DFT results

formula  symmetry  case  functional  remark  result  observed
L10 NiPt  P4/mmm, tetragonal  -  PBEsol  -  lowest optical-branch frequency at the BZ center (negative for an imaginary mode) 184.1 1/cm  -
cubic zinc oxide (ZnO)  F-43m, cubic  -  PET-OMat-S+D3(BJ) (machine-learned potential)  without LO-TO splitting  highest phonon wavenumber at q = 0 (without LO–TO splitting) 378 1/cm  ZnO (P63mc): highest zone-centre phonon = 552 cm⁻¹ (the silent B1 mode, at 10 K, by inelastic neutron scattering, on a single crystal)
rhombohedral Zn5S4Se  R3m, rhombohedral  -  PBEsol  -  atomic volume 20 Å3/atom  -
HfZrN2  P-6m2  -  PBE  -  atomic volume 12 Å3/atom  -
Na2O  Pn-3m  on the lattice of Ag2O  HSE06  -  computed band gap 2.0 eV  -
rutile hafnium oxide  P42/mnm, tetragonal  +2.4% equibiaxial strain in (001)  PBE  -  E_strain 15.34 meV per atom; mean biaxial stress (tension positive) 8.059 GPa  -
trigonal TiSSe  P3m1, trigonal  -  PET-MAD-S 1.6 (machine-learned potential)  doubtful: it includes the strain energy of another functional's geometry  ΔE_f -1.4 eV/atom  -
tetragonal diiron arsenide (Fe2As)  P4/nmm, tetragonal  ferromagnetic order  PBE  -  N(E) within ~0.2 eV of E_F 0.979 states/eV per atom; spin polarization near the Fermi level -73.87 %; highest spin moment of any atom 2.187 Bohr magnetons  Fe2As (Cu2Sb type, P4/nmm): ordered moment = 1.28 μB (for Fe, site M(I))
orthorhombic RbScHf2O6  Amm2, orthorhombic  under 7.5 GPa pressure  GLLB-SC  -  computed direct gap E_g,dir 6.841 eV  -
orthorhombic TaNb3N4  Pmm2, orthorhombic  uniaxial strain ∥ [010]: +3%, transverse dimensions constant  HSE06@PBE  -  computed direct gap E_g,dir 1.071 eV  -
monoclinic Sn3S2Se  C2/m, monoclinic  -  rev-vdW-DF2  -  atomic volume 25 Å3/atom  -
monoclinic hafnium silicate (HfSiO4)  P2, monoclinic  -  PET-OMAD-S (machine-learned potential)  -  atomic volume 19 Å3/atom  HfSiO4 (I41/amd): volume = 10.73 Å³/atom (diffraction)